{"formula": "V₅Mo", "sg": "No. 12", "xc": "r2SCAN", "V/N [Å³/atom]": 13.6}
{"formula": "Ba₅TaNb₃O₁₅", "sg": "No. 156", "xc": "PBEsol", "V/N [Å³/atom]": 14.1}
{"formula": "Sr₃ZnTa₂O₉", "sg": "No. 164", "xc": "MACE-MPA-0+D3(BJ) (machine-learned potential)", "V/N [Å³/atom]": 13.1}
{"formula": "Ba₆Zn₃InGe₄", "sg": "No. 5", "xc": "PBEsol", "V/N [Å³/atom]": 30.5}
{"formula": "HfCo₄As₂", "sg": "No. 136", "xc": "PET-OMat-S (machine-learned potential)", "V/N [Å³/atom]": 13.1}
{"formula": "SrSiV₂O₈", "sg": "No. 147", "xc": "HSE06", "V/N [Å³/atom]": 13.3}
{"formula": "Hf2TiSi2", "sg": "P4/mbm", "xc": "optB88-vdW", "V/N [Å³/atom]": 17.3}
{"formula": "In2Al2BAs2P3", "sg": "Cm", "xc": "r2SCAN", "V/N [Å³/atom]": 21.2}
{"formula": "AgZnAlSe3", "sg": "P1", "xc": "PBEsol", "V/N [Å³/atom]": 23.5}
{"formula": "Au3In3S3TeSe2", "sg": "Cm", "xc": "r2SCAN", "remark": "doubtful: this method may have relaxed the cell to another structure than the given one", "V/N [Å³/atom]": 28.1}
{"formula": "Zr₂GaN", "sg": "No. 160", "xc": "r2SCAN", "V/N [Å³/atom]": 16.1}
{"formula": "BaInSb", "sg": "No. 62", "xc": "PET-OMAD-S (machine-learned potential)", "V/N [Å³/atom]": 35.4}
{"formula": "NpP", "sg": "No. 221", "xc": "MACE-MPA-0 (machine-learned potential)", "V/N [Å³/atom]": 19.3}
{"formula": "WTaMoRu₅", "sg": "No. 8", "xc": "PBEsol", "V/N [Å³/atom]": 14.4}
{"formula": "Zr2ZnIn", "sg": "Fmmm", "xc": "MACE-MPA-0 (machine-learned potential)", "V/N [Å³/atom]": 20.4}
{"formula": "Sr₂Cu₃S₂O₃", "sg": "No. 44", "xc": "LDA", "V/N [Å³/atom]": 14.7}
{"formula": "Bi4AlGa3O12", "sg": "P2", "xc": "SevenNet-0 (machine-learned potential)", "V/N [Å³/atom]": 14.3}
{"formula": "ZrTi3N4", "sg": "I4/mmm", "xc": "r2SCAN+rVV10", "V/N [Å³/atom]": 10.2}
{"formula": "ordered Sr₀.₂₅Ca₀.₇₅O₃", "sg": "No. 5", "xc": "PBEsol", "V/N [Å³/atom]": 12.5}
{"formula": "TaV₅", "sg": "No. 10", "xc": "PBEsol", "V/N [Å³/atom]": 13.8}
{"formula": "Ni₃Co", "sg": "No. 194", "xc": "MACE-MPA-0 (machine-learned potential)", "V/N [Å³/atom]": 10.9}
{"formula": "MnCo3Ni3", "sg": "P63/m", "xc": "PBEsol", "V/N [Å³/atom]": 10.6}
{"formula": "NiSi₂", "sg": "No. 225", "experiment": "volume 13.17 Å³/atom (diffraction)", "xc": "PBEsol", "V/N [Å³/atom]": 13.1}
{"formula": "HfAu₅Ag₂", "sg": "No. 69", "xc": "PBEsol", "V/N [Å³/atom]": 17.2}
{"formula": "Ba₂Au₂Sn", "sg": "No. 71", "xc": "PBEsol", "V/N [Å³/atom]": 29.1}
{"formula": "KAuO₂", "sg": "No. 63", "experiment": "KAuO2 (Pmmm): volume 15.75 Å³/atom (diffraction)", "xc": "r2SCAN+D4", "V/N [Å³/atom]": 18.5}
{"formula": "Sr₃NiAu", "sg": "No. 12", "xc": "PBEsol", "V/N [Å³/atom]": 32.7}
{"formula": "Ca3Ag7Zn2", "sg": "R-3m", "xc": "r2SCAN+D3(BJ)", "V/N [Å³/atom]": 20.1}
{"formula": "NaHgF3", "sg": "R3c", "xc": "PET-MAD-S 1.6 (machine-learned potential)", "V/N [Å³/atom]": 14.6}
{"formula": "MgHgPb2As4", "sg": "C2", "xc": "r2SCAN", "V/N [Å³/atom]": 29.7}
{"formula": "Ti₂Pt₂Co₃Cu", "sg": "No. 6", "xc": "PET-OMat-S (machine-learned potential)", "V/N [Å³/atom]": 13.2}
{"formula": "ordered In₀.₅Al₀.₅S", "sg": "No. 5", "xc": "PET-OMat-S (machine-learned potential)", "remark": "doubtful: it relaxed to a cell whose proportions differ from the given one's by over 8%", "V/N [Å³/atom]": 31.3}